Calculated properties

Crystal; Symmetry; System; Method; Remark; Calculated VBM–CBM gap [eV]; experiment
tetragonal Ge3Ni2Ru; P4/mmm; -; MVS; -; 0.00; -
rhombohedral BeBi2Cs2K2; R3m; -; GGA-PBEsol; -; 0.63; -
Mg2ScSn; P4/mmm; +1.2% biaxial strain in the (001) plane; HSE06 hybrid DFT; -; 0.00; -
trigonal O9SnSr3Ti2; P-3m1; -3.6% uniaxial strain along [11-20], other dimensions held; evGW@r²SCAN; -; 5.42; -
triclinic F4O4P3Sb; P1; -; RS-DDH; -; 5.92; -
cubic BiNb4Rh4Sb3; P-43m; -; r2SCAN meta-GGA; -; 0.00; -
rock-salt PbTe; Fm-3m; +3.6% uniaxial strain along [111]; GGA-PBEsol; -; 0.32; unstrained PbTe (rock salt, Fm-3m): band gap = 0.19 eV (4 K, earlier experiment)
rhombohedral AuBi2O6Ru; R3; -; HSEsol; doubtful; 1.26; -
ZrV2C; Cmcm; on the lattice of NbV2C; HISS+SOC; -; 0.00; -
monoclinic Ge5S2SnTe4; Cm; -2% uniaxial strain along [100]; GGA-PBEsol; doubtful: the cells may differ in a second way, such as a distortion that only some of them made, so their differences needn't come from the stated change; 0.32; -
orthorhombic Al2SrZn2; Fmmm; -; BLYP; -; 0.00; -
AgCuSb; F-43m; -; HSE06 hybrid DFT; -; 0.00; -
IrCo3Al4; P4/mmm; -; HSE06 hybrid DFT; -; 0.00; -
hexagonal Rh; P6_3/mmc; +1% biaxial strain in the (0001) plane; HSE03; -; 0.00; unstrained Rh (phase not stated): band gap = 0 eV (a metal, no gap)
tetragonal Cd2InKSe4; I-42m; -; r²SCAN+D3(BJ)-ATM; doubtful: it relaxed to a cell whose proportions differ from the given one's by over 8%; 0.91; -
trigonal ordered GaP0.5As0.25Sb0.25; P3m1; on the lattice of Al4P2AsSb; r²SCANh; -; 0.35; -
orthorhombic OPb2S; Pmc2_1; -; HSE06 hybrid DFT; -; 1.34; -
HfCo4Pt; F-43m; -; r2SCAN meta-GGA; -; 0.00; -
rhombohedral ordered In0.125Ga0.375Al0.5Sb; R3m; -; HSE06 hybrid DFT; -; 0.84; -
zircon-type LuVO4; I41/amd; -; GGA-PBEsol; -; 2.91; band gap = 3.87 eV (luminescence excitation spectra)
chalcostibite CuS2Sb; -; +0.5% uniaxial strain along [001]; DFT-LDA; -; 0.71; CuS2Sb (Pnma): optical gap = 1.4 eV (taken as an indirect edge, at an unstated temperature, by diffuse reflectance, on a powder)
PdMn7; Fm-3m; -2% biaxial strain in the (001) plane; MVS; doubtful; 0.00; -
rock-salt TaC; Fm-3m; +0.8% biaxial strain in the (110) plane; GGA-PBEsol; -; 0.00; -
trigonal ordered Zr1.5Ti0.5BiP; P3m1; -; HSE06 hybrid DFT; -; 0.00; -